Simulation summary

At the DFT (r2SCAN) level, Sr4Ir2CdIn3 [Cm, monoclinic] shows a density of 6.861 g/cm³, a mean distance to the nearest neighbour of 2.913 Å, a β of the conventional cell of 114.0 °, a mean distance from Cd to its 2 nearest neighbours of 2.764 Å and a mean distance from In to its 2 nearest neighbours of 2.816 Å. At the hybrid DFT (HSE06) level, KRbAsOF5 [Imm2, orthorhombic] shows a density of 3.330 g/cm³, a mean distance to the nearest neighbour of 2.027 Å, a lattice constant a of 5.786 Å, a lattice constant b of 5.897 Å, a lattice constant c of 9.076 Å and a mean distance from Rb to its 12 nearest neighbours of 3.044 Å. According to DFT (r2SCAN), ScTiNi2Pd4 [P-4m2, tetragonal] has a density of 9.293 g/cm³, a mean distance to the nearest neighbour of 2.674 Å, a mean distance from Pd to its 12 nearest neighbours of 2.719 Å and a mean distance from Ni to its 12 nearest neighbours of 2.719 Å. According to DFT (r2SCAN), Hf7NbIn4 [Cm] has a density of 11.68 g/cm³, a mean distance to the nearest neighbour of 3.011 Å, a lattice constant a of 8.152 Å, a lattice constant b of 8.921 Å, a lattice constant c of 7.335 Å and a β of the conventional cell of 106.1 °. At the DFT (r2SCAN) level, ordered Hf0.5Zr2.5Cu5 [I4/mmm, tetragonal] shows a density of 8.413 g/cm³, a mean distance to the nearest neighbour of 2.674 Å, a lattice constant a of 4.594 Å, a lattice constant c of 23.76 Å, a mean distance from Zr to its 9 nearest neighbours of 2.793 Å and a mean distance from Hf to its 9 nearest neighbours of 2.749 Å. At the rev-vdW-DF2 level, Cu2Sb2SeSTe2 [P2/m, monoclinic] shows a density of 6.060 g/cm³, a mean distance to the nearest neighbour of 2.655 Å, a lattice constant a of 7.179 Å, a lattice constant b of 4.154 Å, a lattice constant c of 13.73 Å and a β of the conventional cell of 99.65 °. According to DFT (r2SCAN), Sc6RuTe2 [P-62m, hexagonal] has a density of 5.205 g/cm³, a mean distance to the nearest neighbour of 2.854 Å, a lattice constant a of 7.743 Å, a lattice constant c of 3.847 Å and a mean distance from Te to its 9 nearest neighbours of 3.057 Å. Measurements on Sc6RuTe2 (P-62m) find a = 7.719 Å (polycrystal, 295 K, powder X-ray diffraction). At the DFT (r2SCAN) level, Sr4Pt2Cd6AlGa7 [I-42m, tetragonal] shows a density of 7.065 g/cm³, a mean distance to the nearest neighbour of 2.821 Å, a lattice constant a of 6.398 Å, a lattice constant c of 22.16 Å, a mean distance from Ga to its 4 nearest neighbours of 2.667 Å and a mean distance from Al to its 4 nearest neighbours of 2.749 Å. At the DFT (r2SCAN) level, NiPdCuSn [F-43m, cubic] shows a density of 10.07 g/cm³, a mean distance to the nearest neighbour of 2.650 Å, a mean distance from Ni to its 8 nearest neighbours of 2.650 Å and a mean distance from Pd to its 8 nearest neighbours of 2.650 Å. At the DFT (r2SCAN) level, ordered Ga0.6Al0.4As [C2/m, monoclinic] shows a density of 5.661 g/cm³, a mean distance to the nearest neighbour of 2.630 Å, a lattice constant a of 12.42 Å, a lattice constant b of 3.752 Å, a lattice constant c of 9.277 Å and a β of the conventional cell of 120.0 °. According to hybrid DFT (HSE06), Rb6TeSe5 [P31m, trigonal] has a density of 3.461 g/cm³, a mean distance to the nearest neighbour of 2.992 Å, a lattice constant a of 9.493 Å, a lattice constant c of 6.365 Å, a mean distance from Se to its nearest neighbour of 2.441 Å and a mean distance from Te to its nearest neighbour of 2.576 Å. At the DFT (PBEsol) level, La3PuBr12 [P-6] shows a density of 5.653 g/cm³, a mean distance to the nearest neighbour of 3.035 Å, a lattice constant a of 7.885 Å, a lattice constant c of 8.834 Å, a mean distance from Pu to its 9 nearest neighbours of 3.031 Å and a mean distance from La to its 9 nearest neighbours of 3.082 Å. According to DFT (PBEsol), La6As3Bi2Sb [C2/m, monoclinic] has a density of 6.986 g/cm³, a mean distance to the nearest neighbour of 3.152 Å, a lattice constant a of 14.15 Å, a lattice constant b of 6.320 Å, a lattice constant c of 8.957 Å and a β of the conventional cell of 108.5 °. According to DFT (r2SCAN), CoNiV4Se8 [P-1] has a density of 6.647 g/cm³, a mean distance to the nearest neighbour of 2.425 Å, a lattice constant a of 6.639 Å, a lattice constant b of 6.776 Å, a lattice constant c of 6.787 Å and a mean distance from Ni to its 6 nearest neighbours of 2.481 Å. According to DFT (r2SCAN), Hg2Zn3SeS3Te [Pm, monoclinic] has a density of 6.097 g/cm³, a mean distance to the nearest neighbour of 2.438 Å, a lattice constant a of 7.088 Å, a lattice constant b of 4.102 Å, a lattice constant c of 17.03 Å and a β of the conventional cell of 97.99 °. According to DFT (r2SCAN), La4Ti2Zn2Bi3AsO4 [Fmm2, orthorhombic] has a density of 7.426 g/cm³, a mean distance to the nearest neighbour of 2.521 Å, a lattice constant a of 8.388 Å, a lattice constant b of 8.410 Å, a lattice constant c of 19.63 Å and a mean distance from As to its 4 nearest neighbours of 2.570 Å. At the DFT (r2SCAN) level, Y4Hf3O12 [P-1, triclinic] shows a density of 7.239 g/cm³, a mean distance to the nearest neighbour of 2.099 Å, a lattice constant a of 6.280 Å, a lattice constant b of 6.330 Å, a lattice constant c of 6.541 Å and a mean distance from Hf to its 6 nearest neighbours of 2.095 Å. At the DFT (r2SCAN) level, Zr6Ru2LiZn3 [I4mm, tetragonal] shows a density of 7.327 g/cm³, a mean distance to the nearest neighbour of 2.840 Å, a lattice constant a of 4.667 Å, a lattice constant c of 19.83 Å, a mean distance from Zn to its 8 nearest neighbours of 2.874 Å and a mean distance from Li to its 8 nearest neighbours of 2.876 Å. According to r2SCAN+D3(BJ), W3Se4STe [Cm] has a density of 9.017 g/cm³, a mean distance to the nearest neighbour of 2.507 Å, a lattice constant a of 13.35 Å, a lattice constant b of 3.319 Å, a lattice constant c of 10.30 Å and a β of the conventional cell of 124.0 °. At the DFT (r2SCAN) level, Sc4In4Te3Se5 [Cm, monoclinic] shows a density of 5.240 g/cm³, a mean distance to the nearest neighbour of 2.864 Å, a lattice constant a of 13.86 Å, a lattice constant b of 7.993 Å, a lattice constant c of 9.249 Å and a β of the conventional cell of 118.8 °. According to DFT (r2SCAN), Mg4La4N4S3O [Cm, monoclinic] has a density of 4.453 g/cm³, a mean distance to the nearest neighbour of 2.201 Å, a lattice constant a of 12.40 Å, a lattice constant b of 7.560 Å, a lattice constant c of 8.870 Å and a β of the conventional cell of 132.6 °. According to DFT (r2SCAN), Cu2Ag4Au2Al [Cm, monoclinic] has a density of 11.44 g/cm³, a mean distance to the nearest neighbour of 2.714 Å, a lattice constant a of 11.75 Å, a lattice constant b of 3.946 Å, a lattice constant c of 8.473 Å and a β of the conventional cell of 133.6 °. According to DFT (r2SCAN), Y4Ag4Se3STe4 [Cm, monoclinic] has a density of 6.037 g/cm³, a mean distance to the nearest neighbour of 2.793 Å, a lattice constant a of 23.85 Å, a lattice constant b of 4.578 Å, a lattice constant c of 7.941 Å and a β of the conventional cell of 96.35 °. At the DFT (r2SCAN) level, Cd2HgMg2S4Se [Imm2, orthorhombic] shows a density of 5.620 g/cm³, a mean distance to the nearest neighbour of 2.658 Å, a lattice constant a of 3.845 Å, a lattice constant b of 5.398 Å, a lattice constant c of 19.40 Å and a mean distance from Cd to its 6 nearest neighbours of 2.726 Å. According to DFT (r2SCAN), HfSnS4 [Imma, orthorhombic] has a density of 5.018 g/cm³, a mean distance to the nearest neighbour of 2.550 Å, a lattice constant a of 7.296 Å, a lattice constant b of 7.346 Å, a lattice constant c of 10.51 Å and a mean distance from Sn to its 6 nearest neighbours of 2.579 Å. At the DFT (r2SCAN) level, HfTiIr4Ga2 [Cmmm] shows a density of 15.75 g/cm³, a mean distance to the nearest neighbour of 2.697 Å, a lattice constant a of 5.846 Å, a lattice constant b of 6.988 Å, a lattice constant c of 5.857 Å and a mean distance from Ti to its 12 nearest neighbours of 2.765 Å. At the DFT (PBEsol) level, AlInS2 [Pmn21] shows a density of 3.956 g/cm³, a mean distance to the nearest neighbour of 2.354 Å, a lattice constant a of 3.749 Å, a lattice constant b of 4.508 Å, a lattice constant c of 10.23 Å and a mean distance from In to its 4 nearest neighbours of 2.605 Å. At the DFT (r2SCAN) level, Tl3In5Te4 [P3m1, trigonal] shows a density of 7.012 g/cm³, a mean distance to the nearest neighbour of 3.133 Å, a lattice constant a of 9.335 Å, a lattice constant c of 5.327 Å, a mean distance from In to its 6 nearest neighbours of 3.205 Å and a mean distance from Tl to its 6 nearest neighbours of 3.327 Å. At the DFT (r2SCAN) level, Mn7AsP3 [P-6m2, hexagonal] shows a density of 6.348 g/cm³, a mean distance to the nearest neighbour of 2.368 Å, a lattice constant a of 7.064 Å, a lattice constant c of 3.343 Å, a mean distance from P to its 8 nearest neighbours of 2.471 Å and a mean distance from As to its 8 nearest neighbours of 2.406 Å. According to DFT (r2SCAN), AgPSe [Pnma, orthorhombic] has a density of 5.308 g/cm³, a mean distance to the nearest neighbour of 2.290 Å, a lattice constant a of 12.41 Å, a lattice constant b of 3.650 Å, a lattice constant c of 6.016 Å and a mean distance from Ag to its 4 nearest neighbours of 2.617 Å. At the DFT (r2SCAN) level, Mo4W5Ir3Pt3Al9 [P1, triclinic] shows a density of 12.40 g/cm³, a mean distance to the nearest neighbour of 2.511 Å, a lattice constant a of 6.949 Å, a lattice constant b of 6.960 Å, a lattice constant c of 8.632 Å and a mean distance from Mo to its 12 nearest neighbours of 2.826 Å. At the DFT (r2SCAN) level, Cd3HgSSe3 [Amm2, orthorhombic] shows a density of 5.937 g/cm³, a mean distance to the nearest neighbour of 2.608 Å, a lattice constant a of 4.310 Å, a lattice constant b of 8.610 Å, a lattice constant c of 12.16 Å and a mean distance from Cd to its 4 nearest neighbours of 2.634 Å.